Simulation summary

rutile titanium(IV) oxide, under biaxial strain of -1.5% in the (100) plane | GFN1-xTB (tight binding) | lowest q = 0 optical phonon frequency ν_opt (minus sign if imaginary): -144.5 1/cm
SiGe [R-3m] | SevenNet-l3i5 (machine-learned potential) | lowest q = 0 optical phonon frequency ν_opt (minus sign if imaginary): 104.2 1/cm
AsB2Sb [P3m1], -2.4% biaxial strain in (0001), no Poisson relaxation | PW91 | lowest q = 0 optical phonon frequency ν_opt (minus sign if imaginary): 106.6 1/cm
HfSSe [P3m1] | PET-MAD-S 1.6+D3(BJ) (machine-learned potential) | lowest q = 0 optical phonon frequency ν_opt (minus sign if imaginary): 122.4 1/cm
HfSi8Ti3 [C222] | PET-MAD-S 1.6 (machine-learned potential) | lowest q = 0 optical phonon frequency ν_opt (minus sign if imaginary): 115.7 1/cm
B6InP2Sb5 [R3m] | MACE-MPA-0 (machine-learned potential) | lowest q = 0 optical phonon frequency ν_opt (minus sign if imaginary): 22.12 1/cm
AlAsInP [P3m1], under biaxial strain of -2.4% in the (0001) plane | PET-OMAD-S (machine-learned potential) | lowest q = 0 optical phonon frequency ν_opt (minus sign if imaginary): 59.72 1/cm
Al6TiW [P4/mmm] | DFT-PBEsol | lowest q = 0 optical phonon frequency ν_opt (minus sign if imaginary): 132.2 1/cm
HfN8Si5 [Pm] | GFN1-xTB (tight binding) | lowest q = 0 optical phonon frequency ν_opt (minus sign if imaginary): 51.49 1/cm
TlAlPAs [P3m1] | PET-OMAD-S (machine-learned potential) | lowest q = 0 optical phonon frequency ν_opt (minus sign if imaginary): 49.26 1/cm
LuTaO4 (lutetium orthotantalate) [Cmmm] | DFT-PBEsol | lowest q = 0 optical phonon frequency ν_opt (minus sign if imaginary): -63.64 1/cm | ε∞ (isotropic average): 5.074 | directionally averaged long-wavelength refractive index: 2.252; vs experimental value: LuTaO4 (M'-type fergusonite, P2/a, P2/c): electronic permittivity = 4.18 (ceramic, 300 K, infrared reflectivity fit)
L12 Fe3Pt, pressure: 9 GPa | MACE-MPA-0 (machine-learned potential) | lowest q = 0 optical phonon frequency ν_opt (minus sign if imaginary): 141.3 1/cm
Ge3C [R3m] | rev-vdW-DF2 | lowest q = 0 optical phonon frequency ν_opt (minus sign if imaginary): 79.28 1/cm
Sc2O2S (scandium oxysulphide) [I4/mmm] | DFT-PBE | lowest q = 0 optical phonon frequency ν_opt (minus sign if imaginary): -91.46 1/cm
BaGeSi [R3m] | PET-OMAD-S (machine-learned potential) | lowest q = 0 optical phonon frequency ν_opt (minus sign if imaginary): 85.54 1/cm
2H-tungsten(IV) sulfide [P6_3/mmc] | rev-vdW-DF2 | lowest q = 0 optical phonon frequency ν_opt (minus sign if imaginary): 26.34 1/cm